Computed values

Calculations on HfNbPtS₆ (#156) (+2% uniaxial strain along [11-20], other dimensions held) with HSE06+D3(BJ) yield a computed band gap of 0.00 eV.

Calculations on CoI₃ (#12) with HSE06 yield a computed band gap of 1.58 eV.

With r2SCAN, we obtain for Hf₃Rh₂PtAl₃ (#189) a computed band gap of 0.00 eV.

Calculations on O3-NaScO₂ (+4.5% shear strain between [0001] and [1-100]) with HSE06 yield a computed band gap of 5.78 eV.

Calculations on ordered NbSe₀.₅S₀.₅ (#8) (+2% biaxial strain in the (001) plane, other dimensions held) with MS-B86bl yield a computed band gap of 0.00 eV.

With HSE06+D3(BJ), we obtain for SiP₂O₆F₂ (#147) a computed band gap of 8.63 eV.

Calculations on germanium(IV) fluoride (#217) (at 2 GPa) with HSE06+D3(BJ) yield a computed band gap of 7.88 eV.

In the lab, Cd0.5Zn0.5Se (alloy, F-43m) shows a band gap of 2.1 eV (experimental value quoted from Adachi's 2009 compilation). With HSE06, we obtain for ordered Cd₀.₅Zn₀.₅Se (#33) a computed band gap of 1.92 eV.

With HSE06, we obtain for La₅Sc₃Sb₈ (#166) a computed band gap of 0.00 eV.

With WC, we obtain for TiVN₂ (#12) (+1.5% uniaxial strain along [001], other dimensions held) a computed band gap of 0.00 eV.

With PBEsol+SOC, we obtain for MnCu5As (P4/mmm) a computed band gap of 0.00 eV.

With LAK, we obtain for PbSiN₂ (#122) a computed band gap of 0.72 eV.

With BEEF-vdW, we obtain for MgScInSiO₆ (#146) a computed band gap of 3.19 eV.

With HSE06, we obtain for Ag₆SnSO₈ (#141) (+2% biaxial strain in the (110) plane, other dimensions held) a computed band gap of 0.58 eV.

With LDA, we obtain for Bi₂SbGaS₆ (#160) a computed band gap of 0.18 eV.

Calculations on PbMgSSe (R3m) (R3m order with 50% unlike pairs) with HSE06 yield a computed band gap of 1.30 eV.

With HSE06, we obtain for Co₄Ga₃Sn (#166) a computed band gap of 0.00 eV.

Calculations on Mg₃Sn₂S₂Te₃ (#160) with B1WC yield a computed band gap of 0.52 eV.

Calculations on lead orthogermanate (#139) with vdW-DF-C09 yield a computed band gap of 1.01 eV.

With SOGGA11-X, we obtain for InAl₅As₃Sb₃ (#156) a computed band gap of 2.65 eV.

With optPBE-vdW, we obtain for Ta₅WMn₄ (#123) (at 3 GPa) a computed band gap of 0.00 eV.

Calculations on Mg₃WN₄ (#12) (+1% biaxial strain in the (001) plane, other dimensions held) with HSE06 yield a computed band gap of 3.14 eV.

As measured, unstrained Ni0.3333TiS2 (alloy) has a band gap of 0 eV (a metal, no gap). With GFN1-xTB (tight binding), we obtain for Ti₃NiS₆ (#148) (+1.6% biaxial strain in the (0001) plane) (remark: doubtful: it relaxed to a cell whose proportions differ from the given one's by over 8%) a computed band gap of 0.04 eV.

Calculations on CaAu₄P₂ (#65) with HSE06 yield a computed band gap of 0.00 eV.

With HSE06, we obtain for AgSe (#87) (-1.2% uniaxial strain along [001]) a computed band gap of 0.00 eV.

Calculations on Hf₉Pd₁₁ (#87) with HSE06 yield a computed band gap of 0.00 eV.

Calculations on TaCo6Al5 (Cmmm) with r2SCAN yield a computed band gap of 0.00 eV.

Measurements on unstrained LaCuOS (P4/nmm) find a band gap of 3.1 eV (298 K). With HSE06, we obtain for lanthanum copper oxysulfide (#129) (on the lattice of LaCuOSe) a computed band gap of 2.73 eV.

With r2SCAN, we obtain for magnesium hexafluorostannate (#123) (P4/mmm order with 67% unlike pairs) a computed band gap of 3.92 eV.

Calculations on V₅Se₂ (#139) (+3% shear strain between [100] and [001]) with HSE12 yield a computed band gap of 0.00 eV.

Calculations on Al₃SbAs₂ (#164) (P-3m1 order with 33% unlike pairs) with LDA yield a computed band gap of 0.00 eV.

With HSE06, we obtain for Hf₄Mn₂Fe₃Co₃ (#166) a computed band gap of 0.00 eV.